DFT results

Task: estimate the GGA-PBEsol result for oP10-FeB4.
Answer: ΘD (elastic) 1117 K

Task: estimate the SG4 result for the NbNiGe (010) surface (Pnma, orthorhombic) (5.6 Å thin film) (remark: doubtful: it includes the strain energy of another functional's geometry).
Answer: surface energy σ 2.67 J m⁻²

Q: What does GGA-PBEsol give for a neutral nitrogen vacancy in TaVN (P3m1, trigonal) (supercell of 27 atoms)?
A: The DOS within ~0.4 eV of EF is 0.602 states/eV per atom.

Task: estimate the HSE result for a neutral Pb vacancy in a sheet of CaPb2Br6 (27-atom cell).
Answer: conduction band minimum below the vacuum level 6.26 eV

Q: What does r²SCAN give for a neutral aluminum vacancy (next to 5 Al, 1 Cu and 4 Pt) in Pt2CuAl3 (P-4m2, tetragonal) (24-atom supercell, elemental reference states)?
A: The energy of formation is 2.66 eV.

Task: estimate the WC result for a (001) film of Sc4TiSb5 (about 14 Å thick ({100} on the underlying cubic axes), with Zr for the outermost Sc).
Answer: DOS within ~0.2 eV of EF 0.705 states/eV per atom

Q: What does r²SCAN give for the LiSrAs (010) surface (Pnma, orthorhombic) (6.7 Å thin film)?
A: The surface energy σ is 0.74 J m⁻².

Q: What does r²SCAN give for a neutral Zr-on-Ta antisite (site 1 of 3) in ZrTa5Mo6 (C2/m) (24-atom cell)?
A: The DOS within ~0.4 eV of EF is 0.973 states/eV per atom.

Q: What does optB88-vdW give for Hf substituting for Zr (site 2 of 2) in Zr4GaN2S (P-6m2) (1 in 16) (remark: doubtful: it includes the strain energy of another functional's geometry)?
A: The substitutional energy is -0.05 eV.

Task: estimate the rVV10 result for an ultrathin sheet of ScSe5 (Cmcm, orthorhombic) (1-layer).
Answer: enthalpy of formation -0.50 eV/atom

Task: estimate the GGA-PBEsol result for zirconium at the titanium position in TiW7 (P-4m2, tetragonal) (1 out of 4).
Answer: DOS within ~0.4 eV of EF 0.650 states/eV per atom

Q: What does r2SCAN+rVV10 give for ordered Hf0.25Ti0.75TaCr (P2/m, monoclinic) (remark: doubtful: it includes the strain energy of another functional's geometry)?
A: The enthalpy of formation is 0.15 eV/atom.

Task: estimate the GW (G0W0@r2SCAN) result for ordered InSe0.75S0.25 (Pm, monoclinic).
Answer: calculated energy gap 1.52 eV

Q: What does GGA-PBEsol give for the Fe2Si (10-10) surface (P-62m, hexagonal) (16.7 Å thin film)?
A: The work function φ is 4.88 eV.

Q: What does TASK give for an ultrathin sheet of HfSeH2 (R-3m, rhombohedral) (1-layer)?
A: The calculated min. direct gap is 1.716 eV.

Q: What does GGA-PBEsol give for tetragonal TlS (I4/mcm)?
A: The atomic volume is 25.3 A^3/atom.
In the lab, it shows a volume of 25.76 Å³/atom (diffraction).